Calculated properties

- TiNbC2 (P4/mmm): r²SCAN total magnetic moment per atom 0.0 μB per atom
- AgCuZnGeTe4 (I-4, #82): HSE theoretical band gap Eg 0.9 eV
- (001)-oriented NaMgAs surface (P4/nmm, #129): r²SCAN+rVV10 surface energy 0.4 J/m2
- Mn2ZnN (Cmcm, #63): r²SCAN ΔHf -0.4 eV per atom
- ZrCuSiAs-type LaZnAsO: HSE ΔHf -2.0 eV per atom
- Sc5Sb4Te (Immm): r²SCAN incompressibility 70 GPa
- Al2SiTe (I-42d, #122): r²SCAN mass density 3.29 g/cm³, E_hull (compound itself excluded from the hull) 37 meV atom⁻¹, cohesive energy per atom 3.73 eV per atom
- Ba3NiRu2O9 (P63/mmc), (10-10) surface: r²SCAN adsorption energy E_ads of H at the r2SCAN level -0.948 eV, E_ads of CO (r2SCAN) -0.82 eV, E_ads(H) − E_ads(CO) (r²SCAN) -0.13 eV
- ZrVC2 (R-3m, #166): r²SCAN total magnetic moment per atom 0.0 μB per atom
- Hf2NbMn8Al (P3m1), (10-10) surface, slab: large: r²SCAN adsorption energy E_ads of S at the r2SCAN level -3.40 eV
- HfNb3C4 (Pm-3m, #221): RPA on RPBE's orbitals, for r²SCAN's lowest face surface formation energy calculated within the random-phase approximation (RPA) 1.93 J/m2
- (0001)-oriented Sc5Sn3 surface (P63/mcm, #193): r²SCAN+rVV10 vacuum work function 3.0 eV
- CaSmAlO4 (I4mm, #107): r²SCAN+rVV10 effective mass of electrons 0.56 m₀
- Cu5O2(PO4)2 (P-1), (110) surface: r²SCAN+U+rVV10 surface energy 0.9 J/m2
- In5As3S3 (Cm, #8): G₀W₀@r²SCAN theoretical smallest vertical QP gap minus fundamental QP gap (G₀W₀ without e–h interaction) 0.00 eV
- Sr3MnRuO7 (I4mm, #107): r²SCAN mass density 5.81 g/cm³, E_hull (compound itself excluded from the hull) 12 meV atom⁻¹, cohesive energy per atom 5.36 eV per atom, electronic density of states at the Fermi level N(EF) 0.14 per eV per atom
- BaZn2O3 (Cmcm, #63): r²SCAN volume per atom 13 Å3/atom
- FeSi-type CoSi: DFT-LDA incompressibility 256 GPa; vs expt.: bulk modulus 207 GPa
- NiVO4 (C2/m), (001) surface: the study of adsorption in HSE06 (starting from r²SCAN's structures) ΔE_ads(OH) at the HSE06 level 2.52 eV
- LaSn2 (Cmcm, #63): r²SCAN+rVV10 ΔHf -0.7 eV per atom
- ZnInAsTe (R3m, #160): HSE hole Fermi surface complexity factor (HSE06) 1.4, smallest eigenvalue of the HSE06 hole effective mass tensor 0.49 m₀, largest principal hole effective mass (HSE06) 0.51 m₀, smallest HSE06 direct gap between the top two valence bands near the band edge 0.03 eV, assured hole Fermi surface complexity factor (HSE06) 1.4, assured hole DOS mass mdh calculated with the HSE06 hybrid functional 0.61 m₀
- BiPt2Te3 (P-3m1, #164): r²SCAN+rVV10 ΔHf -0.4 eV per atom
- ottemannite Sn2S3 (Pnma, #62), start: r²SCAN: GW (G₀W₀@r²SCAN) theoretical band gap Eg 1.2 eV; vs expt.: band gap 1.1 eV (single crystal, XPS and inverse photoemission)
- (310)-oriented CuPd5Te8 surface (F-43m, #216): r²SCAN vacuum work function 4.9 eV